monoclinic YICl (P2<sub>1</sub>/m) / r2SCAN+rVV10 / net magnetization: 0.00 μB per atom
monoclinic Na<sub>2</sub>MgGeO<sub>4</sub> (Pc) / GGA-PBE / heat of formation: -2.02 eV atom⁻¹
monoclinic strontium calcium tungsten oxide SrCa<sub>2</sub>WO<sub>6</sub> (Pc), gap: HSE06 / the Bethe-Salpeter equation (on r2SCAN's bands, from HSE06's gap) / first optically allowed excitonic transition energy (using the HSE06 bandgap): 3.98 eV
monoclinic potassium manganese selenide KMnSe<sub>2</sub> (C2/c) / GGA-PBE / heat of formation: -0.79 eV atom⁻¹
hexagonal AgBiS<sub>2</sub> (silver bismuth sulphide) (P6<sub>3</sub>/mmc) / r2SCAN+D4 / atomic volume: 22.6 A^3/atom; vs experiment: AgBiS2 (P-3m1): volume 22.79 Å³/atom (diffraction)
tetragonal titanium tungsten cobalt silicide TiWCo<sub>2</sub>Si<sub>2</sub> (I-42d) / r²SCAN / heat of formation: -0.53 eV atom⁻¹
monoclinic thallium iron chromium oxide TlFeCr<sub>2</sub>O<sub>8</sub> (C2/m) / r²SCAN / net magnetization: 0.00 μB per atom
Ni2CrTiO6 (R3) / r²SCAN / heat of formation: -2.11 eV atom⁻¹